With r²SCAN, we obtain for YPtBi (space group F-43m) a volume per atom of 25 Å³ per atom.

Calculations on TaRuAlCo (space group Pmmm) with LDA yield a formation energy per atom of -0.5 eV atom⁻¹.

With GGA-PBEsol, we obtain for monoclinic Sc$_2$InN$_3$ (space group C2/m, No. 12) (+5.4% shear, axes [010] and [001]) an E(ε) − E(0) of 13.25 meV per atom and a tangential stress of 6.718 GPa.

With GGA-PBEsol, we obtain for MgNd (space group P4/mmm) (+2% biaxial strain in the (001) plane) a volume per atom of 29 Å³ per atom. In experiments on unstrained MgNd (Pm-3m), the volume is 29.23 Å³/atom (diffraction).